compound	symmetry	system	theory	remark	top zone-centre optical mode [cm⁻¹]	lab value
K3P	P63/mmc	-	CHGNet 0.3.0+D3(BJ) (machine-learned potential)	without LO-TO splitting	156	-
FeCoB2	Pmn21	-	PET-OMat-S (machine-learned potential)	without LO-TO splitting	730	-
kyawthuite (BiSbO4)	C2/c	+2% biaxial strain in the (001) plane, other dimensions held	PBEsol	without LO-TO splitting	719	unstrained BiSbO4 (C2/c): highest zone-centre phonon = 783 cm⁻¹ (powder, Raman)
Al₃PAs₂	P3m1, no. 156	-	PBE+D3(BJ)	without LO-TO splitting	435	-
1T-niobium diselenide	-	-3% (0001) biaxial strain	r2SCAN+rVV10	without LO-TO splitting	324	-
Ag₄ClI₃	P3m1, no. 156	-	PBE+D3(BJ)	without LO-TO splitting	196	-
BAlNSb	Pmc2₁, no. 26	-	PBE	without LO-TO splitting	962	-
CaCoO₂	P4/mmm, no. 123	-	MACE-MPA-0 (machine-learned potential)	without LO-TO splitting	437	-
rock salt zirconium monosulfide	-	-	MACE-MPA-0 (machine-learned potential)	without LO-TO splitting	227	-
InGa₃Sb₄	Pmm2, no. 25	-	PBE	without LO-TO splitting	205	-
hexagonal zinc telluride	P6₃mc, no. 186	under uniaxial strain of -2% in the [0001] direction	PBEsol	without LO-TO splitting	191	unstrained ZnTe (F-43m): highest zone-centre phonon = 176.8 cm⁻¹ (inelastic neutron scattering at room temperature)
alpha-GeTe	R3m	-	PET-OMat-S (machine-learned potential)	without LO-TO splitting	148	highest zone-centre phonon = 123 cm⁻¹ (rhombohedral, A1 mode, Raman)
TiNbN₂	C2/m, no. 12	-	LDA	without LO-TO splitting	617	-
chalcopyrite CuGaSe2	I-42d	-	PBEsol	without LO-TO splitting	243	highest zone-centre phonon = 257 cm⁻¹ (polarised infrared reflectivity)
Li₄SrSe₂Cl₂	P4/mmm, no. 123	-	PET-MAD-S 1.6 (machine-learned potential)	without LO-TO splitting	472	-
RhCo2	P-3m1	-	PET-OMat-S (machine-learned potential)	without LO-TO splitting	269	-
Y2ScInN4	R3m	-	PET-MAD-S 1.6+D3(BJ) (machine-learned potential)	without LO-TO splitting	621	-
hcp nickel	P6₃/mmc, no. 194	under uniaxial strain of -0.8% in the [1-100] direction	PBEsol	without LO-TO splitting	306	-
TaRuS4	P21/c	-	MACE-MPA-0 (machine-learned potential)	without LO-TO splitting	348	-
Pb2HfTiO6	Fm-3m	-	MACE-MPA-0 (machine-learned potential)	without LO-TO splitting	787	-
rutile germanium dioxide	-	uniaxially strained by +1.5% along [110], zero transverse strain	rigid-ion Morse (force field)	without LO-TO splitting	955	unstrained GeO2 (rutile, P42/mnm): highest zone-centre phonon = 870 cm⁻¹ (B2g Raman)
ScInN₂	R-3m, no. 166	under uniaxial strain of +3% in the [0001] direction	r2SCAN	without LO-TO splitting	586	-
Na₂PdAs₂	Cmcm, no. 63	-	PET-OMat-S (machine-learned potential)	without LO-TO splitting	276	-
MgIn	P4/mmm	+2% biaxial strain in the (110) plane, other dimensions held	AM05	without LO-TO splitting	196	-
Li₂PbNb₂O₇	I4/mmm, no. 139	-	MACE-MPA-0 (machine-learned potential)	without LO-TO splitting	762	-
nickel selenide (NiSe)	-	2D sheet	LDA	without LO-TO splitting	279	-
Ba₂ZrVO₆	P4/mmm, no. 123	-	PET-OMat-S (machine-learned potential)	without LO-TO splitting	721	-
HZO (HfZrO₄)	Cmmm, no. 65	-	PBEsol	without LO-TO splitting	784	-
antifluorite magnesium silicide	-	-	AM05	without LO-TO splitting	285	highest zone-centre phonon = 267 cm⁻¹ (at 300 K)
TiHfCN	P4/mmm, no. 123	under uniaxial strain of -1.6% in the [001] direction	PBEsol	without LO-TO splitting	643	-
In₃GaSe₃S	P3m1, no. 156	+1.6% (0001) biaxial strain, out-of-plane dimension fixed	PET-OMAD-S+D3(BJ) (machine-learned potential)	without LO-TO splitting	275	-
Li₂Ca₂SbAs	Pmm2, no. 25	-	PBE	without LO-TO splitting	434	-